Calculated properties

Nb2CN [P4/mmm, no. 123] / GGA-PBEsol (remark: doubtful) / N(E) within ~0.4 eV of EF 0.443 states/eV per atom
AlGaP2 [P3m1], (11-20) surface, 3.9 Å film / LDA (remark: doubtful: it includes the strain energy of another functional's geometry) / specific surface energy 0.80 J m-2
MgO [Fm-3m] / PBE+D3(BJ) / mean atomic volume 9.5 Å^3/atom [experiment: volume = 9.34 Å³/atom (diffraction)]
SnSi5C6 [P3m1, no. 156], P incorporated on the C sublattice (PC) (site 2 of 6), substitution level 1/24 / GGA-PBE (remark: doubtful: it includes the strain energy of another functional's geometry) / substitution energy E_sub 1.77 eV
Ru2CoSn [Fm-3m], (110) surface, 6.5 Å film / GGA-PBE / calculated energy band gap 0.00 eV
ZnHg8S3Te6 [P31m] / r²SCAN / calculated energy band gap 0.00 eV
InGa5Se3Te2S, sheet / WC / calculated energy band gap 1.71 eV
ZrN [P63/mmc], (10-10) surface, 8.2 Å film / GGA-PBEsol (remark: doubtful: it includes the strain energy of another functional's geometry) / specific surface energy 2.37 J m-2
AgAlTe2 (silver aluminium telluride) [R-3m, no. 166], Sb incorporated on the Te sublattice (SbTe), substitution level 1/14 / PET-MAD-S 1.6 (machine-learned potential) / substitution energy E_sub 0.97 eV
Co2NiSi6 [I4/mmm], (100) surface, 3.8 Å film / GGA-PBE (remark: doubtful: it includes the strain energy of another functional's geometry) / specific surface energy 1.48 J m-2
ordered Ba0.5Sr0.5TiO3 [P4/mmm, no. 123] / RPBE (remark: doubtful: it includes the strain energy of another functional's geometry) / formation energy -2.88 eV atom⁻¹
ilmenite-type manganese metastannate, Nb incorporated on the Sn sublattice (NbSn), substitution level 1/8 / r²SCAN / substitution energy E_sub -2.21 eV
Re4Sn4AsS15 [P3m1, no. 156] / r²SCAN / N(E) within ~0.4 eV of EF 0.281 states/eV per atom
NiFe [P-6m2], (11-20) surface, 6.2 Å film / GGA-PBEsol / specific surface energy 2.62 J m-2
AgCuAl [Imm2], (100) surface, 6.0 Å film / r2SCAN+rVV10 / calculated energy band gap 0.00 eV
zinc-blende GaN [F-43m], Sn substituting for Ga, 1 in 16 / SCAN (remark: doubtful: it includes the strain energy of another functional's geometry) / substitution energy E_sub 3.06 eV
(100)-oriented B3NP2 surface [Imm2, no. 44], 7.5 Å thick / GGA-PBEsol / VBM depth below vacuum 5.63 eV
Zr2O2STe [P21] / LDA / average bond length from Zr to its 3 closest atoms 2.105 Å
(010)-oriented TlAgTe surface [Pnma, no. 62], 9.9 Å thick / r²SCAN (remark: doubtful: the cells may differ in a second way, such as a distortion that only some of them made, so their differences needn't come from the stated change) / electron affinity (EA) 3.37 eV
ordered CaW0.5Mo0.5O4 [C2, no. 5], N incorporated on the O sublattice (NO) (site 1 of 4), 12.5% N-doped / GGA-PBEsol / net magnetic moment of the simulation cell (spin only) 1 μB / largest single-site spin moment (m_max) 0.247 μB
(11-20)-oriented MoSnSrO6 surface [P312, no. 149], 8.0 Å thick / HSE06@PBE / VBM depth below vacuum 8.42 eV
ordered Al0.5In0.5GaO3 [Cm, no. 8] / HSE06@PBE / calculated energy band gap 3.27 eV
ordered SnSSe0.5Te0.5 [P3m1, no. 156], neutral H in an interstitial position (H(i)), 36-atom supercell / optB88-vdW / N(E) within ~0.4 eV of EF 0.302 states/eV per atom
(11-20)-oriented L11 CuPt surface, 9.6 Å thick / GGA-PBE / mean nearest-neighbor separation 2.616 Å / height difference between the highest and lowest nuclei in the film 8.020 Å / minimum interatomic distance 2.583 Å